Q: What does PET-OMat-S (machine-learned potential) give for MnGe4S2Se3 [R3m] (remark: not the ground state; without LO-TO splitting)?
A: The highest zone-center phonon is 252 cm⁻¹.

Task: estimate the r2SCAN meta-GGA result for Ag2PbSeTe2 [Cmc21] (remark: without LO-TO splitting).
Answer: highest zone-center phonon 157 cm⁻¹

Task: estimate the r2SCAN meta-GGA result for lithium indium telluride [P-3m1] (P = 2 GPa) (remark: without LO-TO splitting).
Answer: highest zone-center phonon 261 cm⁻¹

When Cl (Cmce) at ambient pressure is measured, the highest zone-centre phonon is 540 cm⁻¹ (15 K, Raman spectroscopy).
Task: estimate the rVV10 result for Cl [Fmmm] (at 2 GPa) (remark: without LO-TO splitting).
Answer: highest zone-center phonon 456 cm⁻¹

Q: What does GGA-PBEsol give for Cu3BaO4 [Cmmm] (remark: without LO-TO splitting)?
A: The highest zone-center phonon is 558 cm⁻¹.

Q: What does GGA-PBEsol give for Ga2AsSb [Cm] (+1.5% uniaxial strain along [100]) (remark: without LO-TO splitting)?
A: The highest zone-center phonon is 247 cm⁻¹.

Q: What does GGA-PBEsol give for Zn4LaCa [Imm2] (remark: without LO-TO splitting)?
A: The highest zone-center phonon is 185 cm⁻¹.

Q: What does r2SCAN meta-GGA give for Rh2MgCa2 [Immm] (remark: without LO-TO splitting)?
A: The highest zone-center phonon is 301 cm⁻¹.

Task: estimate the Stillinger-Weber (force field) result for ordered Hg0.4Zn0.6S0.4Te0.6 [Imm2] (remark: without LO-TO splitting).
Answer: highest zone-center phonon 415 cm⁻¹

Q: What does PBE0 give for ZnMgTlBO3Br2 [R3] (remark: without LO-TO splitting)?
A: The highest zone-center phonon is 1282 cm⁻¹.

Task: estimate the PET-MAD-S 1.6 (machine-learned potential) result for GaPbTlF6 [P3] (remark: without LO-TO splitting).
Answer: highest zone-center phonon 516 cm⁻¹

Task: estimate the SOGGA result for SnScZn2 [P4/mmm] (remark: without LO-TO splitting).
Answer: highest zone-center phonon 265 cm⁻¹

Q: What does r2SCAN meta-GGA give for Tl2BaTe4 [P4/nbm] (remark: without LO-TO splitting)?
A: The highest zone-center phonon is 153 cm⁻¹.

Task: estimate the PET-MAD-S 1.6 (machine-learned potential) result for AlZr2 [I4/mcm] (remark: without LO-TO splitting).
Answer: highest zone-center phonon 331 cm⁻¹

Q: What does GAM give for ordered In0.6Al0.4P0.4Sb0.6 [R3m] (-3% (0001) biaxial strain) (remark: without LO-TO splitting)?
A: The highest zone-center phonon is 407 cm⁻¹.

Task: estimate the r2SCAN meta-GGA result for ordered Al0.6Ga0.2In0.2N [Imm2] (using the Sc3GaInN5 cell parameters) (remark: without LO-TO splitting).
Answer: highest zone-center phonon 640 cm⁻¹

When unstrained TeO2 (alpha-TeO2 tetragonal, P41212) is measured, the highest zone-centre phonon is 784 cm⁻¹ (single crystal, polarized Raman).
Q: What does r2SCAN meta-GGA give for α-tellurium dioxide [P41212] (-1.2% axial strain in the [100] direction) (remark: without LO-TO splitting)?
A: The highest zone-center phonon is 780 cm⁻¹.

Task: estimate the MACE-MPA-0 (machine-learned potential) result for ZnSr3O [Pm-3m] (remark: without LO-TO splitting).
Answer: highest zone-center phonon 188 cm⁻¹

Q: What does r2SCAN meta-GGA give for In5NP2As2 [R3m] (remark: without LO-TO splitting)?
A: The highest zone-center phonon is 509 cm⁻¹.

Q: What does PET-OMat-S (machine-learned potential) give for Ga2Pt4HfY [P-6m2] (remark: without LO-TO splitting)?
A: The highest zone-center phonon is 205 cm⁻¹.

Measurements on unstrained InSe (P-6m2) find a highest zone-centre phonon of 226 cm⁻¹ (Raman scattering).
Q: What does r2SCAN+D3(BJ) give for ε-indium monoselenide (+0.8% axial strain in the [0001] direction) (remark: without LO-TO splitting)?
A: The highest zone-center phonon is 228 cm⁻¹.

Q: What does HSE06 hybrid DFT give for β1-Cu3Al [Fm-3m] (+1% biaxial strain in the (111) plane) (remark: without LO-TO splitting)?
A: The highest zone-center phonon is 286 cm⁻¹.

Q: What does GGA-PBEsol give for Nb5In [P4/mmm] (+2.4% biaxial strain in the (001) plane) (remark: without LO-TO splitting)?
A: The highest zone-center phonon is 227 cm⁻¹.

Task: estimate the GGA-PBEsol result for SnInNi [Ima2] (using the AgInSn cell parameters) (remark: without LO-TO splitting).
Answer: highest zone-center phonon 104 cm⁻¹

Q: What does r2SCAN meta-GGA give for In3As2 [R-3m] (using the Sc3As2 cell parameters) (remark: without LO-TO splitting)?
A: The highest zone-center phonon is 162 cm⁻¹.

Task: estimate the GGA-PBEsol result for Ni5V [P-62m] (remark: without LO-TO splitting).
Answer: highest zone-center phonon 314 cm⁻¹

Task: estimate the PET-OMat-S (machine-learned potential) result for Mo2V5 [R-3m] (using the Nb5Mo2 cell parameters) (remark: without LO-TO splitting).
Answer: highest zone-center phonon 167 cm⁻¹

Task: estimate the GGA-PBEsol result for Ga2Mg3O6 [R3m] (-2.4% (0001) biaxial strain) (remark: without LO-TO splitting).
Answer: highest zone-center phonon 711 cm⁻¹

Q: What does HSE06 hybrid DFT give for beta-zirconium monosilicide [Cmcm] (remark: without LO-TO splitting)?
A: The highest zone-center phonon is 404 cm⁻¹.

Task: estimate the GGA-PBEsol result for YAuO2 [R-3m] (remark: without LO-TO splitting).
Answer: highest zone-center phonon 659 cm⁻¹

Q: What does HSE06 hybrid DFT give for In2Se [P-3m1] (-0.5% biaxial strain in the (11-20) plane) (remark: without LO-TO splitting)?
A: The highest zone-center phonon is 119 cm⁻¹.

As measured, LuVO4 (I41/a) at ambient pressure has a highest zone-centre phonon of 830 cm⁻¹ (Raman).
Task: estimate the SevenNet-l3i5 (machine-learned potential) result for scheelite-type LuVO4 [I41/a] (at 20 GPa) (remark: without LO-TO splitting).
Answer: highest zone-center phonon 841 cm⁻¹